Within DFT-PBEsol, InGaAs2 in No. 25 is found to have a mass density of 6.751 g cm⁻³, an average nearest-neighbor distance ⟨d_NN⟩ of 2.755 Å, a cell parameter a of 5.324 Å, a lattice parameter b of 5.333 Å, a length of lattice vector c of 2.897 Å and a mean As-site bond distance (CN = 6) of 2.803 Å.

In3GaSe4 in No. 63 was studied in DFT-HSE06, where its mass density equals 5.251 g cm⁻³, its average nearest-neighbor distance ⟨d_NN⟩ equals 2.624 Å, its cell parameter a equals 12.07 Å, its lattice parameter b equals 6.573 Å, its length of lattice vector c equals 11.64 Å and its mean Se-site bond distance (CN = 2) equals 2.520 Å.

Within DFT-r2SCAN, Sn3P4 in No. 215 is found to have a mass density of 4.510 g cm⁻³, an average nearest-neighbor distance ⟨d_NN⟩ of 2.544 Å, a cell parameter a of 5.612 Å and a mean Sn-site bond distance (CN = 4) of 2.544 Å.

Sc2InGaS6 in No. 6 was studied in HSE06+D3, where its mass density equals 3.236 g cm⁻³, its average nearest-neighbor distance ⟨d_NN⟩ equals 2.388 Å, its cell parameter a equals 6.330 Å, its lattice parameter b equals 3.768 Å, its length of lattice vector c equals 10.14 Å and its interaxial angle β in the conventional cell equals 97.79 deg.

Ba2ScHfO6 in Fm-3m was studied in DFT-r2SCAN, where its mass density equals 6.747 g cm⁻³, its average nearest-neighbor distance ⟨d_NN⟩ equals 2.256 Å, its cell parameter a equals 8.363 Å and its mean Hf-site bond distance (CN = 6) equals 2.078 Å.

Within DFT-r2SCAN, TiMo2Al in No. 40 is found to have a mass density of 7.178 g cm⁻³, an average nearest-neighbor distance ⟨d_NN⟩ of 2.542 Å, a cell parameter a of 5.008 Å, a lattice parameter b of 6.980 Å, a length of lattice vector c of 7.062 Å and a mean Ti-site bond distance (CN = 14) of 2.900 Å.

Ce2NBi in No. 129 was studied in DFT-PBEsol, where its mass density equals 8.665 g cm⁻³, its average nearest-neighbor distance ⟨d_NN⟩ equals 2.525 Å, its cell parameter a equals 4.611 Å, its length of lattice vector c equals 9.072 Å and its mean first-shell distance at the Ce site equals 2.396 Å. In the lab, it shows a = 4.755, c = 9.388 Å.

Within DFT-r2SCAN, LaCuSn3 in No. 107 is found to have a mass density of 7.361 g cm⁻³, an average nearest-neighbor distance ⟨d_NN⟩ of 2.740 Å, a cell parameter a of 4.983 Å, a length of lattice vector c of 10.15 Å and a mean Cu-site bond distance (CN = 5) of 2.616 Å.

half-Heusler TaRuSb was studied in DFT-r2SCAN, where its mass density equals 11.51 g cm⁻³, its average nearest-neighbor distance ⟨d_NN⟩ equals 2.665 Å, its cell parameter a equals 6.154 Å and its mean Sb-site bond distance (CN = 4) equals 2.665 Å. In the lab, TaRuSb (F-43m) shows a = 6.135 Å (experimental value quoted from Evers et al.).

Within DFT-r2SCAN, CsLiZnSe2 in No. 119 is found to have a mass density of 4.641 g cm⁻³, an average nearest-neighbor distance ⟨d_NN⟩ of 2.769 Å, a cell parameter a of 4.205 Å, a length of lattice vector c of 14.70 Å and a mean Se-site bond distance (CN = 4) of 2.526 Å.

BiSbNb2O8 in No. 82 was studied in DFT-r2SCAN, where its mass density equals 6.838 g cm⁻³, its average nearest-neighbor distance ⟨d_NN⟩ equals 1.963 Å, its cell parameter a equals 5.283 Å, its length of lattice vector c equals 11.22 Å, its avg. distance from Bi to its 8 NNs equals 2.435 Å and its avg. distance from Sb to its 8 NNs equals 2.401 Å.

Within DFT-r2SCAN, Mo2Ge in No. 164 is found to have a mass density of 9.562 g cm⁻³, an average nearest-neighbor distance ⟨d_NN⟩ of 2.687 Å, a cell parameter a of 4.392 Å, a length of lattice vector c of 2.750 Å and a mean Ge-site bond distance (CN = 14) of 2.886 Å.